Simulation summary

Calculations on h-magnesium monoxide (11-20) (10.5 Å film) with HSE06@PBE yield an IP of 6.56 eV. Experiment gives MgO (Fm-3m) an ionisation energy of 6.7 eV (MIES).
Calculations on an ultrathin sheet of ε-gallium monoselenide (2 layers) with LDA yield an IP of 5.62 eV. In experiments on GaSe (P-6m2), the ionisation energy is 5.4 eV (ultraviolet photoemission in ultrahigh vacuum).